According to LDA, orthorhombic PbSiGe₂ in Pmm2 has a cell volume per atom of 25 Å³/atom.
At the GFN1-xTB (tight binding) level, rhombohedral Bi₃SbTe₆ in R3m (+1% biaxial strain parallel to (0001)) shows a cell volume per atom of 30 Å³/atom.
At the PET-OMat-S (machine-learned potential) level, rock-salt EuS in Fm-3m shows a cell volume per atom of 25 Å³/atom. Measurements on EuS (Fm-3m) find a volume of 26.58 Å³/atom (diffraction).
According to PBEsol, monoclinic TiSiN₂O in Cc has a cell volume per atom of 14 Å³/atom.
According to LAK, tetragonal BaSrW₂O₈ in I-4 (+2.25% biaxial strain parallel to (001)) has a cell volume per atom of 17 Å³/atom.
According to LDA, HfN in P63/mmc has a cell volume per atom of 12 Å³/atom. Experimentally, HfN (Fm-3m) has a volume of 11.53 Å³/atom (diffraction).
At the PBEsol level, rhombohedral Ti₃InO₆ in R3 shows a cell volume per atom of 11 Å³/atom.
According to PBE, cubic CaF₂ has a cell volume per atom of 14 Å³/atom. Experimentally, CaF2 (Fm-3m) has a volume of 13.50 Å³/atom (100 K, diffraction).
According to EAM (force field), cubic MgPt in P2₁3 has a cell volume per atom of 18 Å³/atom.
At the revTPSS level, cubic Rb₂CrF₆ in Fm-3m shows a cell volume per atom of 18 Å³/atom. When Rb2CrF6 (Fm-3m) is measured, the volume is 17.20 Å³/atom (diffraction).
At the PBE level, CoCuGeSi in Pm (+0.8% uniaxial strain along [010]) shows a cell volume per atom of 14 Å³/atom.
At the PBE level, orthorhombic In₇N₂P₃As₂ in Imm2 shows a cell volume per atom of 24 Å³/atom.
At the PBEsol level, trigonal Pb₅C₄Ge in P3m1 shows a cell volume per atom of 21 Å³/atom.
According to Stillinger-Weber (force field), Zn2SSe in P3m1 (-0.5% uniaxial strain along [0001]) has a cell volume per atom of 21 Å³/atom.
At the PBE level, MnFe7 in P2/m (+3% biaxial strain in the (001) plane) shows a cell volume per atom of 12 Å³/atom.
According to PBE+U, trigonal K₂Co₂B₂O₇ in P-31c has a cell volume per atom of 15 Å³/atom.
At the SevenNet-l3i5 (machine-learned potential) level, Cs3ErBr6 in Fm-3m shows a cell volume per atom of 48 Å³/atom.
At the MACE-MPA-0 (machine-learned potential) level, orthorhombic SnSi₄CGe₄ in Imm2 shows a cell volume per atom of 20 Å³/atom.
According to LDA, monoclinic BaSr₂Sn₃O₆ in C2 has a cell volume per atom of 17 Å³/atom.
According to PET-MAD-S 1.6 (machine-learned potential), W3Mo5N8 in P-6m2 (at 4 GPa) has a cell volume per atom of 10 Å³/atom.
At the PBE level, orthorhombic HfTiZr₂Se₈ in C222 shows a cell volume per atom of 26 Å³/atom.
At the MACE-MPA-0 (machine-learned potential) level, orthorhombic YSc₅N₆ in Pmmm (-1% biaxial strain parallel to (001)) shows a cell volume per atom of 12 Å³/atom.
According to PET-MAD-S 1.6 (machine-learned potential), 14H-SiC in P3m1 (-1.2% biaxial strain in the (0001) plane) has a cell volume per atom of 10 Å³/atom. When unstrained SiC (P3m1) is measured, the volume is 10.35 Å³/atom (diffraction).
At the LDA level, rock-salt InN shows a cell volume per atom of 12 Å³/atom. In the lab, InN (P63mc) shows a volume of 15.39 Å³/atom (diffraction).
At the rev-vdW-DF2 level, Ge2S3Se in P3m1 shows a cell volume per atom of 21 Å³/atom.
At the PBE level, cubic MgZn₃S₄ in P-43m (-1.5% biaxial strain parallel to (111)) shows a cell volume per atom of 20 Å³/atom.
According to PBE, tetragonal HfZrO₄ in P-4m2 (+1.6% uniaxial deformation along [110]) has a cell volume per atom of 11 Å³/atom.
According to PBE, wurtzite CdTe in P63mc has a cell volume per atom of 36 Å³/atom. When CdTe (F-43m) is measured, the volume is 34.01 Å³/atom (diffraction).
At the r2SCAN level, NiCu in P-6m2 shows a cell volume per atom of 11 Å³/atom.
At the SevenNet-l3i5 (machine-learned potential) level, rhombohedral KLiBi₂O₆ in R32 shows a cell volume per atom of 14 Å³/atom.
According to PET-OMat-S (machine-learned potential), forsterite (Mg₂SiO₄) has a cell volume per atom of 11 Å³/atom. In the lab, it shows a volume of 10.34 Å³/atom (diffraction).
According to rev-vdW-DF2, trigonal SnSi₂CGe₂ in P3m1 (4 GPa) has a cell volume per atom of 17 Å³/atom.